DFT results

Bi2GeS2Te2 in Cm, no. 8 by r2SCAN => avg. 1NN shell distance (Bi site) 2.967 Å
MoO8Ta2V in Cm, no. 8, under biaxial strain of +0.5% in the (001) plane by HSEsol => net spin moment 0.25 μB/atom
WC-type vanadium nitride by WC => mean atomic volume 8.5 Å³ per atom; vs experiment: VN (Fm-3m): volume 8.79 Å³/atom (diffraction)
rhombohedral BTO by HSE06 => calculated band gap Eg 3.69 eV; vs experiment: BaTiO3 (perovskite): band gap 3.2 eV (approximate, undoped)
Al2LaO6Y in I-42m, no. 121, under biaxial strain of +2.4% in the (001) plane by PBE => calculated band gap Eg 3.87 eV
MoN (molybdenum mononitride) in P6_3/mmc, no. 194, fixed NbN cell by PET-MAD-S 1.6 (machine-learned potential) => lowest zone-center optical phonon frequency (negative if imaginary) 138.7 cm-1
MoN2Nb in P-6m2, no. 187 by r2SCAN => electronic density of states near the Fermi level (within about 0.2 eV) 0.463 states/eV per atom, average Fermi velocity 3.982 10⁵ m/s
K3NbO8 in I-42m, no. 121, under biaxial strain of +2.4% in the (100) plane by r2SCAN => length of lattice vector c 7.932 Å, crystal density 3.012 g/cm^3, mean distance to the closest neighbouring atom 1.844 Å, shortest Nb–X distance (X in the first shell) 2.008 Å, maximum first-shell Nb–neighbour separation r_max 2.062 Å, strain perpendicular to the (100) plane -1.163 %; vs experiment: unstrained K3NbO8 (I-42m): c = 7.872 Å (powder X-ray diffraction)
C2InNb in P6_3mc, no. 186, under biaxial strain of -1.2% in the (11-20) plane by PBEsol (remark: doubtful) => direction-averaged hole mass mh (harmonic mean) 0.722 m₀
AuSn8Sb in C222 by PET-OMAD-S (machine-learned potential) => E_f -0.01 eV/atom
O4SnZr in Cmmm, no. 65, under biaxial strain of -1% in the (010) plane by MACE-MPA-0 (machine-learned potential) => E_strain 4.147 meV/atom, avg. in-plane stress (+ = tension) -5.175 GPa
pyrochlore Lu2Zr2O7 in Fd-3m by MACE-MPA-0 (machine-learned potential) (remark: without LO-TO splitting) => top zone-centre optical mode 762 cm-1
Cs2HfMgBr6 in P-3m1 by PET-OMat-S (machine-learned potential) => C44 3.05 GPa, ν_VRH 0.368, longitudinal wave speed cL in a polycrystal 1.955 km/s, vt (polycrystal) 0.895 km/s, Debye temperature derived from elastic moduli 91.66 K
MoWS2Te2 in P-6m2, +1.5% biaxial strain in the (0001) plane by optB88-vdW => E_strain 6.419 meV/atom, avg. in-plane stress (+ = tension) 2.976 GPa
Ge2O7Ta2 in Fd-3m, no. 227 by PBE0@PBE => calculated band gap Eg 4.35 eV
HgPbS8Zn6 in P3m1, no. 156, fixed CdHgZn6S8 cell by LDA => direction-averaged hole mass mh (harmonic mean) 0.459 m₀